Calculated properties

[WC] Rh10SnPb (C2/m, monoclinic) (remark: doubtful: it includes the strain energy of another functional's geometry): mixing energy relative to Rh5Sn and Rh5Pb in the Cmmm structure = 2.138 meV atom⁻¹
[r2SCAN meta-GGA] Ga2Al2P3Sb (Amm2, orthorhombic): hole eff. mass (directional harmonic avg.) = 0.216 m_e
[DFT-LDA] PCl3 (phosphorus trichloride) (P63, hexagonal), pressurized to 1 GPa (remark: without LO-TO splitting): highest phonon wavenumber at q = 0 (without LO–TO splitting) = 491 cm^-1
[r2SCAN meta-GGA] CuAuSn (I4/mmm), +3% uniaxial strain along [110]: computed bandgap = 0.00 eV
[DFT (PBEsol)] Sc2ZrGaO (P4/mmm, tetragonal): formation energy from the elements = -1.51 eV/atom
[EV93] YScCu2O4 (P-3m1): orientationally averaged electronic relative permittivity ε_r,∞ = 5.271, zero-frequency electronic refractive index (directional average) = 2.296, birefringence (n_e − n_o) = -0.162
[SG4] Rb2HfCl6 (R-3): cell volume per atom = 29.8 A^3/atom
[GAM] Cu3Au-type VPt3: wavenumber of the lowest-lying optical phonon at the Brillouin zone centre (negative if imaginary) = 127.5 cm^-1
[DFT (PBEsol)] Ga6P2As3Sb (Pmm2) (remark: without LO-TO splitting): highest phonon wavenumber at q = 0 (without LO–TO splitting) = 360 cm^-1
[r2SCAN meta-GGA] NbNi3 (P63/mmc, hexagonal): cell volume per atom = 12.0 A^3/atom; vs observed: NbNi3 (Pmmn): volume = 12.32 Å³/atom (diffraction)
[DFT (PBEsol)] LaYO3 (lanthanum yttrium oxide) (P-3m1, trigonal), pressurized to 5 GPa (remark: without LO-TO splitting): highest phonon wavenumber at q = 0 (without LO–TO splitting) = 561 cm^-1
[N12] Zr3V3C2N4 (P3m1, trigonal): computed bandgap = 0.00 eV